At the CHGNet 0.3.0 (machine-learned potential) level, Ge7 Si4 Sn3 (space group R3m) ((0001) in-plane biaxial strain of +1%) (remark: doubtful: it relaxed to a cell whose proportions differ from the given one's by over 8%) shows an average volume per atom of 25.2 Å³/atom.
At the DFT (PBEsol) level, Li3 Se2 Ta1 Te2 (space group F-43m) shows an average volume per atom of 32.5 Å³/atom.
At the DFT (PBE) level, Na8VP4 (space group Fd-3m) shows an average volume per atom of 23.2 Å³/atom.
At the DFT (PBEsol) level, TiSi3O8 (space group P-6m2) (P-6m2 order with 30% unlike pairs) shows an average volume per atom of 18.7 Å³/atom.
As measured, unstrained BaTe (Fm-3m) has a volume of 42.62 Å³/atom (diffraction). At the PET-OMat-S (machine-learned potential) level, rock-salt BaTe (space group Fm-3m) (uniaxially strained by +1.2% along [001]) shows an average volume per atom of 45.0 Å³/atom.
Measurements on unstrained SiC (24-layer polytype, R3m) find a volume of 10.37 Å³/atom (diffraction). According to Vashishta (force field), 24R-SiC (space group R3m) ((0001) in-plane biaxial strain of -1%) has an average volume per atom of 10.2 Å³/atom.
Experimentally, Ag3In (Pm-3m) has a volume of 17.79 Å³/atom (diffraction). At the r2SCAN+D4 level, alpha′-Ag3In (space group Pm-3m) shows an average volume per atom of 18.1 Å³/atom.
At the PET-MAD-S 1.6 (machine-learned potential) level, Mg2Cd2Se3Te (space group Cm) shows an average volume per atom of 29.1 Å³/atom.
In the lab, Au1 Be1 (P213) shows a volume of 12.71 Å³/atom (diffraction). At the PBEsol+SOC level, Au1 Be1 (space group R-3m) shows an average volume per atom of 13.1 Å³/atom.
At the r2SCAN meta-GGA level, ordered Mg0.75Hg0.25O (space group P2/m) shows an average volume per atom of 10.8 Å³/atom.
Measurements on unstrained Al1 Na1 Si1 (P4/nmm) find a volume of 21.03 Å³/atom (diffraction). According to DFT (PBEsol), Al1 Na1 Si1 (space group P4/nmm) (uniaxially strained by +1.5% along [001]) has an average volume per atom of 20.7 Å³/atom.
At the r2SCAN meta-GGA level, Ce1 O3 Sr1 (space group P3m1) ((0001) in-plane biaxial strain of -1.5%) shows an average volume per atom of 15.1 Å³/atom.